Simulation summary

crystal & space group & measured & method & volume [Å³ per atom] \\
\hline
Sn3PbTe4 & Pm-3m & - & SevenNet-l3i5 (machine-learned potential) & 34 \\
ordered Al$_{0.5}$In$_{0.5}$N & #26 & - & PET-OMat-S (machine-learned potential) & 13 \\
zinc-blende ScN & F-43m & ScN (Fm-3m): volume 10.94 Å³/atom (diffraction) & LDA & 14 \\
Al2AsP & P-4m2 & - & PBE+D3(BJ) & 21 \\
orthorhombic PtSi & #62 & volume 14.95 Å³/atom (diffraction) & r2SCAN & 15 \\
ordered Na$_{0.5}$Li$_{0.5}$BiO$_3$ & #155 & - & WC & 13 \\
δ′-Al$_3$Li & - & - & PBE & 16 \\
ordered Zn$_{0.8}$Cd$_{0.2}$S$_{0.2}$Se$_{0.4}$Te$_{0.4}$ & #8 & - & Stillinger-Weber (force field) & 25 \\
In2PO5 & P-1 & volume 12.28 Å³/atom (diffraction) & r2SCAN & 13 \\
ilmenite NbNaO$_3$ & - & volume 12.83 Å³/atom (diffraction) & PBE & 13 \\
wurtzite GeC & #186 & - & LDA & 12 \\
BiSbAs$_2$SeTe$_5$ & #8 & - & PBE+D3(BJ) & 29 \\
TiBiO$_3$ & #167 & - & PBEsol & 12 \\
Pb$_3$Mg & #187 & - & EAM (force field) & 28 \\
ordered Mg$_{0.5}$Zn$_{0.5}$O & #156 & - & MACE-MPA-0 (machine-learned potential) & 12 \\
Cd4Mg4Se3Te5 & Pm & - & PBEsol & 31 \\
monoclinic ZrO$_2$ & #14 & volume 11.88 Å³/atom (diffraction) & CHGNet 0.3.0 (machine-learned potential) & 12 \\
AlAs & #12 & AlAs (F-43m): volume 22.67 Å³/atom (diffraction) & PBEsol & 24 \\
ordered Mg$_{0.4}$Cd$_{0.4}$Hg$_{0.2}$Te$_{0.4}$Se$_{0.6}$ & #1 & - & r2SCAN+D3(BJ)-ATM & 30 \\
ordered Ba$_{0.25}$Sr$_{0.25}$Ca$_{0.5}$TiO$_3$ & #139 & - & SevenNet-0+D3(BJ) (machine-learned potential) & 12 \\
rock-salt RbH & Fm-3m & volume 27.35 Å³/atom (298 K, diffraction) & PBEsol & 26 \\
W$_3$In & #225 & - & PET-MAD-S 1.6 (machine-learned potential) & 17 \\
B19′ TiNi & - & volume 13.73 Å³/atom (diffraction) & PBEsol & 13 \\
SnGeBi4Te8 & C2/m & - & rev-vdW-DF2 & 33 \\